At the r2SCAN level, TiRu3O8 [P21/c] shows a largest atomic moment of 0.94 μB and a magnetisation of 0.00 T. According to r2SCAN, MnCd2In4Pb2 [Immm] has a largest atomic moment of 4.28 μB, a magnetisation of 0.00 T, a size of the spin polarisation at Fermi level of 0.00 % and a lead of parallel spins over the best other order of -38.5 meV per magnetic atom. At the HSE06 level, GdAu3O6 [No. 164] (remark: the magnetic order is undecided) shows a largest atomic moment of 6.88 μB, a magnetisation of 0.56 T and a lead of parallel spins over the best other order of 0.0 meV per magnetic atom. According to r2SCAN+U, CdV2O4 [No. 88] has a largest atomic moment of 1.54 μB, a magnetisation of 0.00 T and a lead of parallel spins over the best other order of -1 meV per magnetic atom. In experiments on CdV2O4 (I41/amd), the ordered moment is 1.19 μB (powder, for V). At the r2SCAN+U level, SrFe2O4 [No. 4] shows a largest atomic moment of 3.68 μB, a magnetisation of 0.00 T and a lead of parallel spins over the best other order of -286 meV per magnetic atom. At the r2SCAN+U level, Ti16O31 [No. 8] shows a largest atomic moment of 0.56 μB, a magnetisation of 0.00 T and a lead of parallel spins over the best other order of -1 meV per magnetic atom. At the r2SCAN+rVV10 level, La2RuOs3 [R-3m] (remark: the magnetic order is undecided) shows a largest atomic moment of 0.33 μB, a magnetisation of 0.08 T, a size of the spin polarisation at Fermi level of 4 % and a lead of parallel spins over the best other order of 3 meV per magnetic atom. At the r2SCAN level, YSc2Zr [No. 166] shows a largest atomic moment of 0.22 μB, a magnetisation of 0.00 T, a size of the spin polarisation at Fermi level of 0.00 % and a lead of parallel spins over the best other order of -16 meV per magnetic atom. At the r2SCAN level, Mn3Cu2As3 [No. 139] shows a largest atomic moment of 4.14 μB, a magnetisation of 0.40 T, a size of the spin polarisation at Fermi level of 23 % and a lead of parallel spins over the best other order of -92 meV per magnetic atom. At the r2SCAN+rVV10 level, Tb2CoGeO6 [R-3] (remark: 4f moments left out; the magnetic order is undecided) shows a largest atomic moment of 2.54 μB, a magnetisation of 0.32 T and a lead of parallel spins over the best other order of -8 meV per magnetic atom. At the r2SCAN level, GdSbSiO6 [No. 149] (remark: the magnetic order is undecided) shows a largest atomic moment of 6.88 μB, a magnetisation of 0.77 T and a lead of parallel spins over the best other order of 0.0 meV per magnetic atom. At the r2SCAN+U level, Mn6Ti5Ge7O30 [No. 2] shows a largest atomic moment of 4.20 μB, a magnetisation of 0.00 T and a lead of parallel spins over the best other order of -3 meV per magnetic atom. According to r2SCAN, TaNiGa [No. 63] has a largest atomic moment of 0.32 μB, a magnetisation of 0.17 T, a size of the spin polarisation at Fermi level of 5 % and a lead of parallel spins over the best other order of 6 meV per magnetic atom. At the r2SCAN+rVV10 level, Mn2Sb2S5 [No. 12] shows a largest atomic moment of 4.23 μB, a magnetisation of 0.00 T and a lead of parallel spins over the best other order of -50 meV per magnetic atom. According to r2SCAN+U, α-VO(SO4) (remark: the magnetic order is undecided) has a largest atomic moment of 0.73 μB, a magnetisation of 0.15 T and a lead of parallel spins over the best other order of 0.0 meV per magnetic atom. At the r2SCAN+U level, NaFePtO4 [No. 14] shows a largest atomic moment of 3.96 μB, a magnetisation of 0.00 T and a lead of parallel spins over the best other order of -57 meV per magnetic atom. At the r2SCAN+U level, Lu9Cr3Sb4O28 [No. 3] (remark: the magnetic order is undecided) shows a largest atomic moment of 2.43 μB, a magnetisation of 0.20 T and a lead of parallel spins over the best other order of 0.0 meV per magnetic atom. According to r2SCAN+U, Mg7NiO8 [No. 129] has a largest atomic moment of 1.67 μB, a magnetisation of 0.00 T and a lead of parallel spins over the best other order of -76 meV per magnetic atom. At the r2SCAN level, Pb3BiNiNb3O13 [No. 1] shows a largest atomic moment of 1.64 μB, a magnetisation of 0.00 T and a lead of parallel spins over the best other order of -7 meV per magnetic atom. According to r2SCAN+rVV10, Mn2SnTe4 [No. 62] has a largest atomic moment of 4.42 μB, a magnetisation of 0.00 T and a lead of parallel spins over the best other order of -54 meV per magnetic atom. At the r2SCAN level, BiRu2O7 [No. 24] shows a largest atomic moment of 1.12 μB, a magnetisation of 0.00 T, a size of the spin polarisation at Fermi level of 0.00 % and a lead of parallel spins over the best other order of -63 meV per magnetic atom. According to r2SCAN, Ni2CoIr3S8 [No. 166] has a largest atomic moment of 0.88 μB, a magnetisation of 0.00 T, a size of the spin polarisation at Fermi level of 0.00 % and a lead of parallel spins over the best other order of -31 meV per magnetic atom. According to r2SCAN, Ta16B15 [No. 44] (remark: the magnetic order is undecided) has a largest atomic moment of 0.07 μB, a magnetisation of 0.02 T and a size of the spin polarisation at Fermi level of 1 %. At the r2SCAN+U level, Ni7O8 [Cmmm] shows a largest atomic moment of 1.66 μB, a magnetisation of 0.00 T and a lead of parallel spins over the best other order of -81 meV per magnetic atom. According to HSE06, BiFeO3 [Pna21] has a largest atomic moment of 3.79 μB, a magnetisation of 0.00 T and a lead of parallel spins over the best other order of -136 meV per magnetic atom. Experiment gives BiFeO3 (R3c) a saturation magnetisation of 0.0013 T (298 K, approximate, epitaxial film of an antiferromagnet). Experiment gives BiFeO3 (R3c) an ordered moment of 3.9 μB (for Fe, give or take 0.2, including the spin that spreads onto neighbouring oxygen, at 5 K, by inelastic neutron scattering, on a single crystal). At the r2SCAN+rVV10 level, CsYCoS3 [No. 63] shows a largest atomic moment of 2.27 μB, a magnetisation of 0.00 T and a lead of parallel spins over the best other order of -45 meV per magnetic atom. At the r2SCAN+U level, CuNi3O4 [I4/mmm] (remark: the magnetic order is undecided) shows a largest atomic moment of 1.66 μB, a magnetisation of 0.00 T and a size of the spin polarisation at Fermi level of 0.00 %. At the r2SCAN+U level, Cd3MnO4 [No. 31] (remark: the magnetic order is undecided) shows a largest atomic moment of 4.03 μB, a magnetisation of 0.00 T, a size of the spin polarisation at Fermi level of 0.00 % and a lead of parallel spins over the best other order of -3 meV per magnetic atom. According to r2SCAN, Ca3Ni8ScO16 [Pm] has a largest atomic moment of 1.31 μB, a magnetisation of 0.39 T, a size of the spin polarisation at Fermi level of 100 % and a lead of parallel spins over the best other order of 8 meV per magnetic atom. At the r2SCAN level, Fe5Co4Al [P4/m] shows a largest atomic moment of 2.94 μB, a magnetisation of 2.01 T, a size of the spin polarisation at Fermi level of 14 % and a lead of parallel spins over the best other order of 159 meV per magnetic atom. At the r2SCAN+U level, Cu3SiO4 [No. 121] shows a largest atomic moment of 0.55 μB, a magnetisation of 0.00 T and a lead of parallel spins over the best other order of -4 meV per magnetic atom. At the r2SCAN level, ZrTaMn2Ni4Sb4 [No. 82] shows a largest atomic moment of 4.16 μB, a magnetisation of 0.50 T, a size of the spin polarisation at Fermi level of 35 % and a lead of parallel spins over the best other order of 8 meV per magnetic atom.